alpha′-Ag3In (Pm-3m), +0.5% uniaxial strain along [111] by BEEF-vdW (remark: doubtful: the k-mesh, or the interpolation on it, may be too coarse) -> strain energy -0.002 meV atom⁻¹, stress along the uniaxial loading direction (positive for tension) 0.111 GPa
CsRbLiInH6 (P3m1, trigonal), -0.8% isotropic strain within the (0001) plane by r2SCAN -> a-axis lattice constant 6.157 angstrom, c 5.135 angstrom, theoretical density 3.410 g/cc, average nearest-neighbor distance 2.191 angstrom, shortest bond length from Li to its first coordination sphere 2.047 angstrom, distance from lithium to the furthest atom in its first coordination sphere 2.052 angstrom
ordered Cd0.6Zn0.4S0.8Se0.2 (R3m, rhombohedral), uniaxial strain ∥ [11-20]: -1.5% by Stillinger-Weber (force field) -> lowest optical phonon frequency at Γ (imaginary shown as negative) 47.05 cm^-1
Sr2V2O7 (C2/m, monoclinic) by PBEsol (remark: doubtful) -> electron effective mass 2.09 m₀
NaLiZrF6 (P312, trigonal) by r2SCAN (remark: doubtful) -> m_h* (harmonic average over directions) 6.807 m₀
TiMnRhGe (F-43m, cubic), lattice parameters set to TiMnRhSn values by SCAN (remark: doubtful) -> net magnetic moment μ 0.71 μ_B/atom
ordered Sn0.5Ge0.25Si0.25 (Pmm2, orthorhombic), at a pressure of 1 GPa by PBEsol -> electronic DOS in a window of about ±0.2 eV centered on the Fermi energy 0.066 states/eV per atom
AlZn3 (R-3m) by PBEsol (remark: doubtful: the cells may differ in a second way, such as a distortion that only some of them made, so their differences needn't come from the stated change; without LO-TO splitting) -> maximum zone-center phonon frequency (no LO-TO splitting) 260 cm^-1
NbW3VC5 (P3m1, trigonal) by r2SCAN -> cell volume per atom 10.4 Å^3/atom
Sb4Se2S (R-3m, rhombohedral), at a pressure of 1.5 GPa by rVV10 (remark: without LO-TO splitting) -> maximum zone-center phonon frequency (no LO-TO splitting) 206 cm^-1
MgGe3S2Se2 (R-3m, rhombohedral) by HISS -> calculated bandgap 0.95 eV
Ag3LuBr6 (R3), on the lattice of Na3LuBr6 by r2SCAN -> calculated bandgap 2.62 eV
CuAg2C3N3S3 (Cm, monoclinic), +1.2% isotropic strain within the (001) plane by BEEF-vdW -> calculated bandgap 1.98 eV
ordered BeHg0.5Zn0.5Te2 (P3m1, trigonal) by PBEsol+U -> lowest optical phonon frequency at Γ (imaginary shown as negative) 21.66 cm^-1
TaIrGa5 (P4/mmm) by r2SCAN -> theoretical density 10.49 g/cc, average nearest-neighbor distance 2.598 angstrom, a-axis lattice constant 4.212 angstrom, c 6.438 angstrom, mean distance between the tantalum site and the 14 closest atoms 2.907 angstrom
ZnHfO3 (Amm2, orthorhombic) by PBEsol -> cell volume per atom 16.8 Å^3/atom
wurtzite InAs (P63mc, hexagonal) by HSE06 -> calculated bandgap 0.42 eV; vs measured: InAs (wurtzite, P63mc): band gap 0.44 eV (nanostructure, 300 K, polarized photocurrent spectroscopy)
CaInLaGa (F-43m, cubic) by LAK -> ΔH_f -0.56 eV per atom
MnPt2 (Immm), on the lattice of VPt2 by LDA -> net magnetic moment μ 1.03 μ_B/atom
FrLuO2 (P63/mmc, hexagonal) by r2SCAN -> static k value 19.3
TiRu2MoN4 (P3m1, trigonal) by r2SCAN -> lowest optical phonon frequency at Γ (imaginary shown as negative) -127.2 cm^-1
In6P2As3Sb (P-4m2, tetragonal) by HSE06 -> calculated smallest valence-to-conduction band gap at the same k-point 0.425 eV, m_h* (harmonic average over directions) 0.088 m₀
Ga3P2Bi (P3m1, trigonal) by PBEsol -> electronic DOS in a window of about ±0.2 eV centered on the Fermi energy 0.166 states/eV per atom
SiO2 (Cc, monoclinic) by TM -> cell volume per atom 14.4 Å^3/atom; vs measured: volume 14.74 Å³/atom (diffraction)